DFT results

PBEsol run on LuCoPO in P4/nmm, +0.75% biaxial strain in the (001) plane finished: net spin moment = 0.1 μB/atom
r²SCAN run on WCu3 in P63/mmc finished: N(E) within ~0.2 eV of E_F = 0.623 states/eV per atom
PET-OMAD-S (machine-learned potential) run on InZnGaAl2 in I4mm finished: bulk modulus B_0 = 61 GPa
PET-OMat-S (machine-learned potential) run on B1 TiC, ε = +1.5% along [110], all other strain components zero (remark: without LO-TO splitting) finished: highest phonon wavenumber at q = 0 (without LO–TO splitting) = 463 cm⁻¹
r²SCAN run on B-type Sc2O3 in C2/m, +0.75% uniaxial strain along [001] finished: V/N = 11 Å^3/atom [experimental value: unstrained Sc2O3 (Ia-3): volume = 11.92 Å³/atom (diffraction)]
SevenNet-l3i5 (machine-learned potential) run on ordered TiSnTe1.5S0.5Se2 in P1, [010]–[001] shear strain: +3.6% finished: lowest q = 0 optical phonon frequency ν_opt (minus sign if imaginary) = 13.16 cm⁻¹
HISS run on GeS2 in P3121, -1.5% biaxial strain in the (0001) plane (remark: without LO-TO splitting) finished: highest phonon wavenumber at q = 0 (without LO–TO splitting) = 445 cm⁻¹
r²SCAN+D3(BJ) run on ordered LiSn0.5Ge0.5Te2 in Fmm2 (remark: doubtful: the gap is so narrow that the bands may be crossed or inverted) finished: calculated E_gap = 0.1 eV
r²SCAN+D3(BJ) run on PtS2Cl6 in P-1, at 2 GPa (remark: without LO-TO splitting) finished: highest phonon wavenumber at q = 0 (without LO–TO splitting) = 494 cm⁻¹
r²SCAN0 run on wurtzite BP in P6_3mc, biaxially strained by +1% in the (10-10) plane finished: calculated direct gap E_g,dir = 4.359 eV, strain-induced change in total energy = 3.228 meV atom⁻¹, average in-plane normal stress (+ tensile, − compressive) = 4.735 GPa [experimental value: BP (F-43m): smallest direct gap = 4.25 eV (film, photo- and electroreflectance)]
HSE06 run on WO3 in Pbcn (remark: doubtful: two programs disagree under PBEsol) finished: calculated E_gap = 2.7 eV [experimental value: WO3 (phase not stated): band gap = 2.7 eV (indirect, approximate)]
r²SCAN+D3(BJ)-ATM run on CaSb2S3O in Cm, same cell size and shape as CaIn2S3O finished: calculated E_gap = 1.1 eV
HISS run on Ga5AlP3Sb3 in P3m1 finished: calculated E_gap = 0.3 eV
LDA run on Sr3InO in Pm-3m finished: polycrystalline Poisson's ratio ν (Hill average) = 0.301
PET-OMAD-S (machine-learned potential) run on BaSr2Ga in P4mm finished: lowest q = 0 optical phonon frequency ν_opt (minus sign if imaginary) = 50.15 cm⁻¹
r²SCAN run on HgGa4P4Te in R3m finished: V/N = 23 Å^3/atom